Calculations on BaSrTi2O6 (space group P4/mmm) with DFT (PBE) yield a mean atomic volume of 12.7 Å³ per atom. Calculations on Al1 N4 Sc3 (space group R-3m) with DFT (PBE) yield a mean atomic volume of 10.7 Å³ per atom. With rev-vdW-DF2, we obtain for Bi2 Ge1 Te4 (space group R3m) a mean atomic volume of 32.6 Å³ per atom. In the lab, Bi2 Ge1 Te4 (R-3m) shows a volume of 29.61 Å³/atom (diffraction). With DFT (PBEsol), we obtain for C1 Ge3 Si4 Sn2 (space group Cm) a mean atomic volume of 21.0 Å³ per atom. With r2SCAN+rVV10, we obtain for B1 N1 (space group P-6m2) a mean atomic volume of 8.7 Å³ per atom. Experimentally, B1 N1 (F-43m) has a volume of 5.91 Å³/atom (diffraction). With PET-OMat-S (machine-learned potential), we obtain for Ga2Al2PN3 (space group Fmm2) a mean atomic volume of 13.2 Å³ per atom. With DFT (r2SCAN), we obtain for Ga2BAl3N6 (space group P31m) a mean atomic volume of 9.8 Å³ per atom. With DFT (PBEsol), we obtain for Fe9 Gd2 Th1 (space group R3m) a mean atomic volume of 14.5 Å³ per atom.